{"compound": "BaCrSb2", "space_group": "I4/mmm", "system": "pressurized to 4.5 GPa", "method": "CHGNet 0.3.0 (machine-learned potential)", "cell volume per atom [Å^3/atom]": 27.2}
{"compound": "Ba2ZrSnO6", "space_group": "Fm-3m", "method": "PBEsol", "crystal density [g/cm3]": 6.742, "average distance from each atom to its closest neighbor [Å]": 2.244, "cell parameter a [Å]": 8.301, "average Ba-site bond length (8 nearest neighbors) [Å]": 2.935}
{"compound": "ordered Ta1.5Nb0.5O5", "space_group": "Pmm2", "method": "PBEsol", "calculated direct gap Eg,dir [eV]": 2.372}
{"compound": "FeSi-type ruthenium monosilicide", "space_group": "P213", "method": "r2SCAN", "remark": "doubtful: the gap is so narrow that the bands may be inverted", "conduction-band effective mass [m₀]": 1.06}
{"compound": "Co2PBr", "space_group": "P-6m2", "system": "ε_biax = -1.5% in the (0001) plane", "method": "MACE-MPA-0 (machine-learned potential)", "strain energy [meV per atom]": 2.728, "average in-plane stress (σxx + σyy)/2 (tensile > 0) [GPa]": -1.902}
{"compound": "ordered SrZr0.5Ti0.5O3", "space_group": "Amm2", "method": "TPSS", "remark": "doubtful", "cell volume per atom [Å^3/atom]": 13.3}
{"compound": "HfVTe4", "system": "sheet", "method": "LDA", "density of states within about 0.2 eV of the Fermi energy [states/eV per atom]": 0.566, "spin polarization near EF [%]": 55.42, "largest on-site spin moment [μ_B]": 1.496}
{"compound": "SiSn", "space_group": "Fm-3m", "method": "SevenNet-l3i5 (machine-learned potential)", "ΔE (vs. R-3m phase) [meV per atom]": 167.6}
{"compound": "ZrCo6Ge6", "space_group": "P6/mmm", "method": "SevenNet-0 (machine-learned potential)", "formation enthalpy [eV/atom]": -0.36}
{"compound": "CsAlSiO4", "space_group": "C2", "method": "RPBE", "remark": "doubtful: it includes the strain energy of another functional's geometry", "energy relative to the Pna21 ordering [meV per atom]": 15.35}
{"compound": "Bi2As4Se6Te3", "system": "freestanding sheet", "method": "PBE0@PBE", "calculated direct gap Eg,dir [eV]": 1.737}
{"compound": "MnP-type iron arsenide", "space_group": "Pnma", "system": "+3.6% shear, axes [001] and [100]", "method": "PBE", "remark": "doubtful", "density of states within about 0.2 eV of the Fermi energy [states/eV per atom]": 0.293}
{"compound": "LaLuAl2O6", "space_group": "R32", "method": "MACE-MPA-0 (machine-learned potential)", "cell volume per atom [Å^3/atom]": 10.6}
{"compound": "ordered Hf0.5Ti0.5WO4", "space_group": "Pm", "system": "-1% axial strain in the [010] direction", "method": "PBEsol", "density of states within about 0.4 eV of the Fermi energy [states/eV per atom]": 0.359, "strain energy [meV per atom]": 1.180, "longitudinal stress in uniaxial tension (+) or compression (−) [GPa]": -3.066}
{"compound": "Pd2Au", "space_group": "Immm", "system": "+6.75% shear, axes [100] and [010]", "method": "PBEsol+SOC", "density of states within about 0.2 eV of the Fermi energy [states/eV per atom]": 1.241}
{"compound": "Ba2SrTi3O9", "space_group": "Pmm2", "method": "PBE0", "calculated bandgap [eV]": 4.04}
{"compound": "TaNb2AsO10", "space_group": "Pm", "system": "-1% uniaxial strain along [010]", "method": "PBEsol", "remark": "doubtful: the gap is so narrow that the bands may be inverted", "conduction-band effective mass [m₀]": 0.83}
{"compound": "chalcopyrite zinc germanium arsenide", "space_group": "I-42d", "measured": "melting point 1150 K (chalcopyrite)", "method": "PBEsol", "Tm [K]": 861.6}
{"compound": "inverse Heusler Mn2CoGe", "space_group": "F-43m", "system": "+0.5% axial strain in the [001] direction", "method": "LDA", "density of states within about 0.2 eV of the Fermi energy [states/eV per atom]": 0.853, "avg. Fermi velocity vF [10⁵ m/s]": 1.263, "spin polarization near EF [%]": 92.64, "largest on-site spin moment [μ_B]": 2.467, "strain energy [meV per atom]": 0.107, "longitudinal stress in uniaxial tension (+) or compression (−) [GPa]": 0.639}
{"compound": "InAl3P2As2", "space_group": "Pmm2", "method": "WC", "calculated bandgap [eV]": 1.04}
{"compound": "ordered AlP0.5As0.5", "space_group": "R3m", "system": "+2.4% biaxial strain in (0001), no Poisson relaxation", "method": "GFN1-xTB (tight binding)", "remark": "without LO-TO splitting", "highest Γ-point phonon frequency [cm^-1]": 372}
{"compound": "CSi3", "space_group": "P-4m2", "method": "PBEsol", "bulk modulus B [GPa]": 128}
{"compound": "hexagonal close-packed nickel", "measured": "Ni (Fm-3m): ordered moment 0.62 μB (for Ni, neutron scattering)", "method": "rSCAN", "density of states within about 0.2 eV of the Fermi energy [states/eV per atom]": 1.676, "spin polarization near EF [%]": -82.88, "largest on-site spin moment [μ_B]": 0.835}
{"compound": "Pb3Si5", "space_group": "Pmm2", "system": "+1% axial strain in the [100] direction", "method": "MACE-MPA-0 (machine-learned potential)", "cell volume per atom [Å^3/atom]": 27.6}
{"compound": "Ba2RuNbO6", "space_group": "Fm-3m", "method": "PBE", "formation enthalpy [eV/atom]": -2.45}
{"compound": "TaPbS2", "space_group": "P63/mmc", "method": "r2SCAN", "formation enthalpy [eV/atom]": -1.01}
{"compound": "W6PdZn", "space_group": "P4/mmm", "method": "RPBE", "remark": "doubtful: it includes the strain energy of another functional's geometry", "formation enthalpy [eV/atom]": 0.25}
{"compound": "KZnAs", "space_group": "F-43m", "method": "PBEsol", "remark": "doubtful: the cell is unstable against strain in DFT", "elastic stiffness constant C11 [GPa]": 70.21, "elastic stiffness constant C12 [GPa]": 16.03, "elastic stiffness constant C44 [GPa]": -21.06}
{"compound": "ordered Zr0.25Ti0.75O2", "space_group": "Immm", "method": "PBE", "calculated direct gap Eg,dir [eV]": 2.140}
{"compound": "FePt3Ni2", "space_group": "Pmmm", "system": "ε_biax = +0.5% in the (001) plane", "method": "EAM (force field)", "cell volume per atom [Å^3/atom]": 12.7}
{"compound": "BaPt2S3", "space_group": "P41212", "system": "ε_biax = +0.8% in the (001) plane", "measured": "unstrained BaPt2S3 (P41212): volume 23.55 Å³/atom (diffraction)", "method": "PET-OMAD-S (machine-learned potential)", "cell volume per atom [Å^3/atom]": 23.5}
{"compound": "ordered Hf0.5Ti0.5NbO4", "space_group": "Cmm2", "system": "+3% axial strain in the [001] direction", "method": "PBEsol", "cell volume per atom [Å^3/atom]": 11.7}